Computed values

[LDA] ordered Ti0.5Hf0.5Se2 [#187] (remark: doubtful): N(E) within ~0.2 eV of E_F = 0.343 states/eV per atom
[HSE06@PBE] Ga5AlN6 [#157], uniaxial [11-20] strain of +1%: theoretical smallest valence-to-conduction band gap at the same k-point = 3.265 eV
[GGA-PBE] HfAl [P-6m2], +2% uniaxial strain along [1-100]: V/N = 19.8 Å3/atom
[rigid-ion Morse (force field)] BaCaTi2O6 [#121] (remark: doubtful): softest optical mode frequency at q = 0 (negative if unstable) = 45.10 1/cm
[PBE+D3(BJ)] SnReS2Se2 [P3m1], -3% biaxial strain in the (0001) plane, other dimensions held: N(E) within ~0.4 eV of E_F = 0.601 states/eV per atom, energy difference ΔE with respect to the unstrained lattice = 19.67 meV/atom, mean in-plane stress (negative in compression) = -4.748 GPa
[r²SCAN] Bi2O2S [I4/mmm]: theoretical electronic band gap = 1.16 eV
[GGA-PBEsol] HfSiC2 [#186], at p = 5 GPa: cell length a = 3.315 Å, cell parameter along the c axis = 10.62 Å, mass per unit volume = 7.579 g/cm^3, average nearest-neighbour interatomic distance = 1.929 Å, shortest Si–neighbor distance in the first coordination shell = 1.838 Å, d_max from Si to its first coordination shell = 1.980 Å
[SevenNet-l3i5 (machine-learned potential)] MgZn5O6 [#8], (001) in-plane biaxial strain of -1.6%: V/N = 12.2 Å3/atom
[PBE+U] Gd2GeAs2 [Ibam]: E_f = -0.83 eV per atom
[GGA-PBEsol] NaSnN [P63mc], -3% uniaxial strain along [0001] (remark: without LO-TO splitting): highest optical phonon frequency at Γ = 522 1/cm
[PET-OMAD-S (machine-learned potential)] InTl4AlSb6 [#8] (remark: without LO-TO splitting): highest optical phonon frequency at Γ = 283 1/cm
[HSE06] TiSnS4, sheet: ionisation energy = 6.91 eV
[PET-OMat-S (machine-learned potential)] Mg3Ir [#194], (0001) in-plane biaxial strain of +1.5%: energy difference ΔE with respect to the unstrained lattice = 4.238 meV/atom, mean in-plane stress (negative in compression) = 2.340 GPa
[GGA-PBE] Nb2TiVSi4 [#25], uniaxial [100] strain of +2.4%: N(E) within ~0.2 eV of E_F = 0.542 states/eV per atom
[GGA-PBEsol] SnSi2 [#119], (001) in-plane biaxial strain of -2.25%: V/N = 23.8 Å3/atom
[RPBE] ScZnAlC2 [#115]: V/N = 13.9 Å3/atom
[MACE-MPA-0 (machine-learned potential)] BiRuO3 [#161]: V/N = 12.8 Å3/atom
[r²SCAN] AlB3N2P2 [#156], (0001) in-plane biaxial strain of -1.2%: theoretical electronic band gap = 0.00 eV
[GGA-PBEsol] ordered GaP0.5As0.5 [#156], P3m1 ordering, 17% unlike pairs: theoretical electronic band gap = 0.89 eV; vs measured: GaP0.5As0.5 (alloy, F-43m): band gap 2.05 eV
[PW91] KLaHf2O6 [#38], initial space group Cm (remark: doubtful: it includes the strain energy of another functional's geometry): E_f = -3.29 eV per atom
[MACE-MPA-0 (machine-learned potential)] BC8 Sn, at p = 2.5 GPa: V/N = 31.3 Å3/atom; vs measured: Sn (I41/amd) at ambient pressure: volume 27.06 Å³/atom (298 K, diffraction)
[PBE+D3(BJ)] hexagonal CuSe, initialized in the P63/mmc phase: N(E) within ~0.4 eV of E_F = 0.340 states/eV per atom
[WC] LiInSe2 [#33] (remark: doubtful: it includes the strain energy of another functional's geometry): E_f = -0.84 eV per atom
[r2SCAN+D3(BJ)] 2H-PbI2 [P-3m1], -2.25% biaxial strain in the (0001) plane, other dimensions held: energy difference ΔE with respect to the unstrained lattice = 5.162 meV/atom, mean in-plane stress (negative in compression) = -0.900 GPa
[GGA-PBE] Ruddlesden-Popper Ba2SnO4 [#139], (110) in-plane biaxial strain of -3%: theoretical smallest valence-to-conduction band gap at the same k-point = 3.462 eV
[LDA] PtPdNi2 [#8], AFM, alternating (100) planes: V/N = 12.3 Å3/atom
[PBE+D4] HgPCl [Cm], on the lattice of HgPBr: N(E) within ~0.2 eV of E_F = 0.096 states/eV per atom
[GFN1-xTB (tight binding)] ordered Si0.125Ge0.875 [#8], (010) in-plane biaxial strain of -1%: N(E) within ~0.2 eV of E_F = 0.047 states/eV per atom, energy difference ΔE with respect to the unstrained lattice = 2.039 meV/atom, mean in-plane stress (negative in compression) = -1.299 GPa
[GGA-PBEsol] W3VSi8 [C2/m]: V/N = 13.2 Å3/atom
[r²SCAN] Si [C2/m]: V/N = 21.0 Å3/atom; vs measured: Si (Fd-3m): volume 20.02 Å³/atom (298 K, diffraction)
[r²SCAN] KSrZrNbO6 [#129]: E_f = -3.21 eV per atom
[GGA-PBE] Ta5NbC2N4 [#8]: cell length a = 10.52 Å, b-axis lattice constant = 5.867 Å, cell parameter along the c axis = 5.264 Å, mass per unit volume = 12.66 g/cm^3, average nearest-neighbour interatomic distance = 2.101 Å, conventional-cell β = 119.5 deg